A Ti dopant on a Sc site (4-fold site) in monoclinic Sc₂I₃ in C2/m (25% Ti substitution) was studied in r2SCAN+D3(BJ), where its cell parameter a equals 18.29 Å, its b-axis lattice constant equals 3.809 Å, its unit-cell parameter c equals 10.26 Å, its average of the 4 shortest interatomic distances from the doping site equals 2.802 Å and its lattice volume change on a per-atom basis equals -3.313 %.

Within r²SCAN, a substitutional Cl atom in cubic C in Fd-3m (1 of 54 replaced) is found to have a cell parameter a of 3.611 Å, an average of the 4 shortest interatomic distances from the doping site of 1.893 Å and a lattice volume change on a per-atom basis of 4.037 %.

Within r²SCAN, beta-GaAgO₂ (remark: doubtful: the cell may not be fully relaxed) is found to have a cell parameter a of 5.518 Å and a unit-cell parameter c of 5.518 Å. Experimentally, it has a = 5.562, b = 7.147, c = 5.469 Å (synchrotron powder XRD, on the paper's own axes).

S substituting for O (next to 1 V) in CaV2O5 in Pmmn (1 in 20) was studied in HSE (remark: not the ground state), where its cell parameter a equals 3.587 Å, its b-axis lattice constant equals 11.30 Å, its unit-cell parameter c equals 5.149 Å, its ⟨dNN⟩ at the dopant site equals 2.065 Å and its lattice volume change on a per-atom basis equals 3.107 %.

Within r²SCAN, F substituting for O (site 4 of 4) in SrCaSn2O6 in Pmn21 (1 in 24) is found to have a cell parameter a of 8.013 Å, a b-axis lattice constant of 5.775 Å, a unit-cell parameter c of 5.657 Å, an average of the 2 shortest interatomic distances from the doping site of 2.215 Å and a lattice volume change on a per-atom basis of 1.931 %.

Within r²SCAN, a Cr dopant on an Al site in cubic AlSb in F-43m (1 of 16 replaced) is found to have a cell parameter a of 6.179 Å, an average of the 4 shortest interatomic distances from the doping site of 2.685 Å and a lattice volume change on a per-atom basis of 0.120 %.

A Ga dopant on a Pt site in rhombohedral PdPt₆La₂B in R-3m (1 of 24 replaced) was studied in r²SCAN, where its cell parameter a equals 5.598 Å, its unit-cell parameter c equals 20.66 Å, its ⟨dNN⟩ at the dopant site equals 2.263 Å and its lattice volume change on a per-atom basis equals -0.124 %.

A Bi dopant on a Se site in cubic Hg₃Se₂Cl₂ in I2₁3 (1 of 8 replaced) was studied in GGA-PBEsol, where its cell parameter a equals 9.192 Å, its average of the 3 shortest interatomic distances from the doping site equals 2.773 Å and its lattice volume change on a per-atom basis equals 3.269 %.